According to r²SCAN, CeIr2Si in I41/amd has an average QTAIM charge of Ce of 1.64 e, an average QTAIM charge of Ir of -1.47 e and an average QTAIM charge of Si of 1.30 e.
At the r²SCAN level, Ag5VO4F2 in Amm2 shows a number of 4d electrons per silver atom in filled states of 9.9, a centre of gravity of the occupied Ag 4d states with respect to the top of the valence band of -2.16 eV, a number of 3d electrons per vanadium atom in filled states of 3.0, a centre of gravity of the occupied V 3d states with respect to the top of the valence band of -4.22 eV, a number of 2p electrons per oxygen atom in filled states of 4.9 and a centre of gravity of the occupied O 2p states with respect to the top of the valence band of -3.71 eV.
According to r2SCAN+U, Ni15Ti4O24 in P-3m1 has a net magnetic moment μ of 0.4 Bohr magnetons per atom.
According to r²SCAN, Ba2ZnAlF9 in Pnma has an Al–F nearest-neighbor distance of 1.77 Å, a Zn–F nearest-neighbor distance of 1.91 Å and a Ba–F nearest-neighbor distance of 2.61 Å.
According to HSE, HgAs in R-3m has a calculated minimum direct energy gap of 0.91 eV, a calculated electronic band gap Eg with SOC included of 0.16 eV and a calculated smallest same-k valence-to-conduction gap with SOC of 0.85 eV.
According to r²SCAN, Y3Pt2Si4 in C2/m has a mean atoms-in-molecules (AIM) basin volume for Y of 15.1 Å³, a mean atoms-in-molecules (AIM) basin volume for Pt of 28.2 Å³ and a mean atoms-in-molecules (AIM) basin volume for Si of 18.9 Å³.
At the r²SCAN level, the Mössbauer signal from 237Np nuclei in Li4Np3VSe8 in R-3m shows a Np Mössbauer shift δ (w.r.t. NpAl2) of 13 mm/s.
According to r²SCAN, SrCa3Ag8 in R3m has a NN Ag–Ag separation of 2.86 Å, a Ca–Ag nearest-neighbor distance of 3.31 Å and a Sr–Ag nearest-neighbor distance of 3.38 Å.
At the r²SCAN level, Y2Pd3AuSi4 in P-4m2 shows a reflectance at 450 nm of 43 %, a reflectance at 550 nm of 49 %, a reflectance at 633 nm of 49 % and a reflectance at 650 nm of 50 %.
At the r2SCAN shifted to the HSE06 gap level, Ag3SF in P21/c shows a calculated excess of the optical onset over the energy gap of 0.45 eV, an energy at which direct absorption first reaches 10 per micrometre of 1.96 eV, an α at 589 nm (direct transitions only) of 15 per μm and an ideal PCE at 0.5 μm absorber thickness (direct transitions only) of 20.6 %.
According to r²SCAN, Sc5Co2Pd in I4/mcm has a mean atoms-in-molecules (AIM) basin volume for Sc of 13.0 Å³, a mean atoms-in-molecules (AIM) basin volume for Co of 24.1 Å³ and a mean atoms-in-molecules (AIM) basin volume for Pd of 37.1 Å³.
At the r²SCAN level, Ca3Au2Zn2As4 in P-3m1 shows a DOS at the Fermi level (SOC included) of 0.04 per eV per atom.
At the r²SCAN level, La4PtGa12 in Im-3m shows an imaginary part of the dielectric constant due to interband transitions at 3 eV of 13 and an imaginary part of the dielectric constant due to interband transitions at 5 eV of 8.7.
According to r²SCAN, Ba2Ga4SnGe3 in P-4m2 has a Drude plasma energy ħΩ_p of 5.44 eV, a r.m.s. Fermi speed of 9.13 ×10⁵ m/s, a ρ0λ product of 17.0 ×10⁻¹⁶ Ω m², a lowest free-carrier plasma energy of 1.48 eV, a highest plasma frequency ωp in any direction of 6.58 eV and a product of bulk resistivity and mean free path (ρ0λ) along the optimal axis of 11.9 ×10⁻¹⁶ Ω m².
According to r2SCAN+rVV10, TiP2S6 in Fdd2 has an atomic volume of 25 A^3/atom. Measurements on it find a volume of 24.13 Å³/atom (diffraction).
At the r²SCAN level, Zr3Ir2Sn3 in P-62m shows a maximum ρλ over the transport axes of 17.2 ×10⁻¹⁶ Ω m².
At the r²SCAN level, Ac2O2(SO4) in C2/c shows an enthalpy of formation of -3.0 eV per atom.
According to r²SCAN, EuBeH4 in Pnma has a Be–H nearest-neighbor distance of 1.43 Å and a Eu–H nearest-neighbor distance of 2.40 Å.
At the r²SCAN level, La7Al in Fm-3m shows a mean atoms-in-molecules (AIM) basin volume for La of 32.4 Å³ and a mean atoms-in-molecules (AIM) basin volume for Al of 38.2 Å³.
According to r²SCAN, LaZr2Ga2 in I4/mmm has a CIELAB lightness L* of 75, a CIE 1976 a* coordinate of -5, a b* coordinate in CIELAB colour space of 1 and a CIELAB chroma C* of 5.
At the r²SCAN level, Sr2Zn3InAl4 in P-4m2 shows an imaginary part of the dielectric constant due to interband transitions at 0.5 eV of 32, an imaginary part of the dielectric constant due to interband transitions at 0.75 eV of 22, an imaginary part of the dielectric constant due to interband transitions at 1 eV of 14, an imaginary part of the dielectric constant due to interband transitions at 1.25 eV of 13, an imaginary part of the dielectric constant due to interband transitions at 1.5 eV of 20 and an imaginary part of the dielectric constant due to interband transitions at 2 eV of 26.
At the r²SCAN level, Ba2ScHO3 in P4/nmm shows a conduction-band effective mass of 0.87 m0.
According to r2SCAN+U, Ba2CuAlF9 in P21 has an enthalpy of formation of -3.6 eV per atom.
According to r²SCAN, V2Ru3Pd3 in Pmmm has a C_abs/V of a small sphere in water (400–700 nm) of 6.5 μm²/μm³ and a C_abs/V of a small sphere in water (700–1350 nm) of 2.1 μm²/μm³.
According to r²SCAN, LiRaBS3 in P21/c has a calculated smallest same-k valence-to-conduction gap with SOC of 2.63 eV.
At the r²SCAN level, La3MnAl3Si2 in P-62m shows a stiffness matrix element C11 of 106 GPa, a stiffness matrix element C12 of 41.1 GPa, a stiffness matrix element C13 of 54.4 GPa, a stiffness matrix element C33 of 149 GPa and a stiffness matrix element C44 of 79.5 GPa.
According to r2SCAN+rVV10, Ba3GeO in I4/mcm has a mean atoms-in-molecules (AIM) basin volume for Ba of 28.8 Å³, a mean atoms-in-molecules (AIM) basin volume for Ge of 49.9 Å³ and a mean atoms-in-molecules (AIM) basin volume for O of 15.9 Å³.
At the r2SCAN+rVV10 level, Na3CeSn2Se6 in C2/m shows an enthalpy of formation of -1.2 eV per atom.
At the r²SCAN level, Zr3Nb3Ru10B4 in Amm2 shows an enthalpy of formation of -0.6 eV per atom.
At the r2SCAN + SOC level, LaCoN3 in C2/m shows a VB spin splitting of 0.00 meV, a valence-band spin-splitting constant of 0.00 eV Å, a spin splitting of the conduction band of 0.00 meV and a CB spin-splitting coefficient α of 0.00 eV Å.
At the r²SCAN level, W5As4 in I4/m shows an unscreened free-carrier plasma energy ħω_p of 3.74 eV, a minimum unscreened plasma energy over polarizations of 2.66 eV, a lowest plasmon excitation energy of 23.07 eV, a solar absorptance αs (opaque) of 48 %, a fraction of daylight transmitted by a 10-nm-thick film of 24 % and a width of the photon-energy range with hyperbolic dispersion of 0.00 eV.
According to r2SCAN+U shifted to the HSE06 gap, BaIn2TiF8 in P2/m has a RI at 589 nm (29° from the c axis) of 1.81, a b-axis refractive index at 589 nm of 1.95 and a RI at 589 nm (vibration direction 32° from a) of 1.99.